According to PBEsol, Lu2C3N6 (No. 155) (+2.25% biaxial strain in the (10-10) plane) has a mean atomic volume of 15.2 Å3/atom. In the lab, unstrained Lu2C3N6 (R32) shows a volume of 15.16 Å³/atom (293 K, diffraction).
According to PBEsol, CdZn3S4 (No. 160) (at 6 GPa) has a mean atomic volume of 19.1 Å3/atom.
According to HSE06, NbSiAs (No. 129) (-3% biaxial strain in the (110) plane) has a mean atomic volume of 15.2 Å3/atom. In the lab, unstrained NbSiAs (P4/nmm) shows a volume of 16.04 Å³/atom (diffraction).
At the PET-OMAD-S+D3(BJ) (machine-learned potential) level, 2H-tungsten(IV) selenide (at 3 GPa) shows a mean atomic volume of 18.1 Å3/atom. Experimentally, WSe2 (P63/mmc) at ambient pressure has a volume of 20.15 Å³/atom (diffraction).
At the SevenNet-l3i5 (machine-learned potential) level, Bi4O7 (No. 2) (-3% biaxial strain in the (100) plane) shows a mean atomic volume of 15.4 Å3/atom. When unstrained Bi4O7 (P-1) is measured, the volume is 15.47 Å³/atom (diffraction).
At the HSE06 level, Ge2BiGaSe5 (No. 8) shows a mean atomic volume of 28.3 Å3/atom.
At the HSE06 level, Ta2VCN2 (No. 6) shows a mean atomic volume of 10.7 Å3/atom.
According to PBEsol, YScCu (P4/nmm) has a mean atomic volume of 21.8 Å3/atom.
At the OFR2 level, Pt4Pd (No. 166) shows a mean atomic volume of 15.0 Å3/atom.
At the PBEsol level, ZrSiC2 (No. 156) shows a mean atomic volume of 13.1 Å3/atom.
At the HSE12 level, InAl4N3As2 (R3m) shows a mean atomic volume of 15.7 Å3/atom.
At the SOGGA level, La2Zn3Hg3Si2 (No. 5) shows a mean atomic volume of 20.1 Å3/atom.
According to rVV10, Mo4STe7 (P3m1) (-2% uniaxial strain along [0001]) has a mean atomic volume of 25.0 Å3/atom.
At the MACE-MPA-0 (machine-learned potential) level, SrO2 (Cmcm) (remark: doubtful: it relaxed to a cell whose proportions differ from the given one's by over 8%) shows a mean atomic volume of 17.5 Å3/atom. Measurements on SrO2 (I4/mmm) find a volume of 13.76 Å³/atom (diffraction).
According to HISS, Ba3SrGa4Si4 (No. 187) (-0.75% uniaxial strain along [0001]) has a mean atomic volume of 25.7 Å3/atom.
At the PET-OMAD-S (machine-learned potential) level, TiHfNbC3 (Imm2) shows a mean atomic volume of 11.1 Å3/atom.
According to SG4, SrIrZn2 (No. 160) (-4.5% biaxial strain in the (0001) plane) has a mean atomic volume of 20.4 Å3/atom.
At the PBEsol level, Pt5ZnSe (No. 123) shows a mean atomic volume of 15.8 Å3/atom.
At the LDA level, Pb2MgSnSe4 (No. 10) (+2.25% uniaxial strain along [010]) shows a mean atomic volume of 26.0 Å3/atom.
At the r²SCAN+SOC level, HfWSi (No. 62) shows a mean atomic volume of 16.4 Å3/atom.
According to LDA, TiSi2O6 (No. 162) has a mean atomic volume of 8.4 Å3/atom.
According to LDA, InYO2 (P63/mmc) has a mean atomic volume of 16.2 Å3/atom.
According to LDA, KNaMg2P2 (No. 99) has a mean atomic volume of 22.2 Å3/atom.
According to PBEsol, germanium carbide (GeC) (No. 166) (-1% biaxial strain in the (0001) plane) has a mean atomic volume of 12.0 Å3/atom.